Simulation summary

Formula & Space group & System & Theory & Remark & Result & experiment \\
\hline
(10-10) MgAu2AgAl2 surface & P-3m1, #164 & 3.9 Å film & PBEsol & - & surface energy per unit area 1.27 J m-2 & - \\
(100) PtZn3 surface & I4/mmm, #139 & 7.6 Å film & r²SCAN & - & average DOS within approximately ±0.2 eV of the Fermi level 0.333 states/eV per atom & - \\
Pt2Ni3Cu & P4/mmm, #123 & - & r²SCAN & doubtful & atomic volume 12.4 A^3/atom & - \\
HfZrMoSi2 & Cmmm, #65 & - & LDA & - & atomic volume 16.2 A^3/atom & - \\
Ba2CuO3 & Immm, #71 & ruthenium dopant on a copper site, 1 in 5 & PBEsol & - & ΔE_sub 0.24 eV & - \\
ZrPt5Zn4 & P4/mmm & - & r²SCAN & - & atomic volume 14.9 A^3/atom & - \\
(10-10) CdGa2HfO6 surface & P-3m1, #164 & 11.9 Å film & PBEsol & - & ionisation energy 5.66 eV & - \\
RbCuO & I4/mmm & - & r2SCAN+D3(BJ)-ATM & - & calculated largest energy gap near the Fermi level 1.516 eV; calculated E_gap (HOMO-LUMO) 1.516 eV & - \\
SrSbS2I & P21/m & (010) surface, 10.5 Å film & HSE06 & - & electron affinity 3.17 eV & - \\
Cu3Pd5Sn3 & Cm, #8 & - & PBEsol & - & atomic volume 15.3 A^3/atom & - \\
(110) wolframite-type magnesium molybdate surface & - & 7.2 Å film & r²SCAN & - & calculated lowest direct bandgap 3.368 eV & MgMoO4 (C2/m): optical gap 4.97 eV (the energy at which the edge's Urbach tails converge, from 100 to 500 K, by optical absorption, on a single crystal) \\
MnAt2 & C2/m, #12 & - & HSE06 & - & calculated largest energy gap near the Fermi level 2.766 eV; calculated E_gap (HOMO-LUMO) 2.766 eV; maximum spin magnetic moment on a single atom 4.703 μB & - \\
MgPdAu6 & I4/mmm, #139 & - & PBEsol & without LO-TO splitting & highest phonon wavenumber at q = 0 (without LO–TO splitting) 258 1/cm & - \\
(001) FeCo4Ni4 surface & I4/mmm, #139 & 5.2 Å film & PBEsol+SOC & - & net spin moment 1.41 Bohr magnetons per atom & - \\
(110) Mg2AuAg surface & Fm-3m, #225 & 18.5 Å film & LDA & - & average DOS within approximately ±0.2 eV of the Fermi level 0.311 states/eV per atom & - \\
MnPdTe4 & - & (010)-cut slab, about 8 Å thick ({11-20} on the underlying hexagonal axes), with Cd for the outermost Mn & PBEsol & - & work function φ 4.52 eV & - \\